Computed values

## TaNi$_2$Si$_2$ in Fmmm
HSEsol results
theoretical band gap: 0.00 eV

## indium monochloride in Cmcm
r²SCAN+rVV10 results
volume: 28.2 Å³ per atom
expt.: InCl (P213): volume 29.56 Å³/atom (diffraction)

## TiPt2S6 in C2/m
rVV10 results
remark: doubtful
electron effective mass: 0.50 electron masses

## K$_2$CoO$_2$F in P-3m1
r2SCAN results
volume: 12.5 Å³ per atom

## Pb2Fe2OS2F2 in I4/mmm, at 2 GPa
r2SCAN results
remark: doubtful: two programs disagree under PBEsol
spin polarisation near the Fermi level: -99.61 %

## AlBN$_2$ in Cm, +0.75% biaxial strain in the (001) plane
r²SCAN+rVV10 results
volume: 9.0 Å³ per atom

## MgCd3Hg2Te6 in P3m1
r²SCAN+D4 results
theoretical band gap: 0.47 eV

## MgZn$_3$Se$_2$Te$_2$ in C2
r2SCAN results
electron effective mass: 0.14 electron masses

## LiCuSc$_2$Se$_4$ in I-42m
optB88-vdW results
volume: 25.5 Å³ per atom

## FrPtH$_2$ in Cmcm
PBEsol results
volume: 22.5 Å³ per atom

## HfTa2N in P4/nmm
PBEsol results
formation energy: -0.90 eV per atom

## ScRhGa in P-6m2
HSEsol+SOC results
lowest optical phonon at the zone centre (negative if imaginary): 96.70 cm⁻¹